Calculated properties

Within r²SCAN, tetragonal As₂HfTi₂ [#127] is found to have a cell volume per atom of 17 Å3/atom.
Experimentally, AuLiSn (P63/mmc) has a volume of 19.01 Å³/atom (diffraction). Within r²SCAN, hexagonal AuLiSn [#194] is found to have a cell volume per atom of 19 Å3/atom.
monoclinic Au₂Na₂Te₄Th [#12] was studied in r²SCAN+rVV10, where its cell volume per atom equals 29 Å3/atom.
orthorhombic CrCuSrTe₃ [#63] was studied in r²SCAN+rVV10, where its cell volume per atom equals 26 Å3/atom.
triclinic C₈H₁₉N₂O₂PS₂ [#2] was studied in r²SCAN+rVV10, where its cell volume per atom equals 9 Å3/atom.
tetragonal MgNbO₆Ru [#102] was studied in r²SCAN, where its cell volume per atom equals 11 Å3/atom.
tetragonal AlBaGaPd₂ [#129] was studied in r²SCAN, where its cell volume per atom equals 21 Å3/atom.
hexagonal BiLiPu [#194] was studied in r²SCAN, where its cell volume per atom equals 25 Å3/atom.
hexagonal Al₃NiY₁₀ [#194] was studied in r²SCAN, where its cell volume per atom equals 27 Å3/atom.
As measured, Fe3S4Tl2 (Ibam) has a volume of 21.13 Å³/atom (diffraction). Within r²SCAN, orthorhombic Fe₃S₄Tl₂ [#72] is found to have a cell volume per atom of 22 Å3/atom.
Within r²SCAN, Zr4AuSnC2 [P-6m2] is found to have a cell volume per atom of 18 Å3/atom.
Within r²SCAN, trigonal CaPt₂ScZn₂ [#164] is found to have a cell volume per atom of 19 Å3/atom.
Within r²SCAN, La6RuGe2 [P-62m] is found to have a cell volume per atom of 29 Å3/atom.
Na2CuMgBr5 [Cmc21] was studied in r²SCAN+rVV10, where its cell volume per atom equals 25 Å3/atom.
CuAu3Ga2 [Pmmn] was studied in r²SCAN, where its cell volume per atom equals 16 Å3/atom.
monoclinic Pa₂PuRb₂Se₆ [#12] was studied in r²SCAN+rVV10, where its cell volume per atom equals 34 Å3/atom.
Within r²SCAN, monoclinic AgAl₅Zn₆ [#12] is found to have a cell volume per atom of 15 Å3/atom.
La3Ni2Si2N3 [I4/mmm] was studied in r²SCAN, where its cell volume per atom equals 16 Å3/atom.
SrCa2YPt [P4/mmm] was studied in r²SCAN, where its cell volume per atom equals 36 Å3/atom.
cubic BiNi₆Sc₁₂ [#204] was studied in r²SCAN, where its cell volume per atom equals 20 Å3/atom.
cubic AgCuInPt [#216] was studied in r²SCAN, where its cell volume per atom equals 16 Å3/atom.
triclinic O₁₂PRbS₂Sb₂ [#2] was studied in r²SCAN, where its cell volume per atom equals 15 Å3/atom.
Within r²SCAN, tetragonal P₂RhRuSr [#119] is found to have a cell volume per atom of 19 Å3/atom.
Within r²SCAN, tetragonal GaMgSn [#107] is found to have a cell volume per atom of 22 Å3/atom.
orthorhombic Ce₃InS₆ [#18] was studied in r²SCAN, where its cell volume per atom equals 23 Å3/atom.
monoclinic CS₂Y₆ [#12] was studied in r²SCAN+rVV10, where its cell volume per atom equals 25 Å3/atom.
Within r²SCAN, hexagonal Ge₂Nb₃SiTi₃ [#189] is found to have a cell volume per atom of 16 Å3/atom.
cubic AgAuCaSr [#216] was studied in r²SCAN, where its cell volume per atom equals 26 Å3/atom.
orthorhombic Al₃Mn₂V₃ [#71] was studied in r²SCAN, where its cell volume per atom equals 14 Å3/atom.
Within r²SCAN, tetragonal Li₂OSbSc [#123] is found to have a cell volume per atom of 15 Å3/atom.
orthorhombic AgSb₂Sr [#62] was studied in r²SCAN+rVV10, where its cell volume per atom equals 28 Å3/atom.
monoclinic As₂CaNi₃ [#12] was studied in r²SCAN, where its cell volume per atom equals 15 Å3/atom.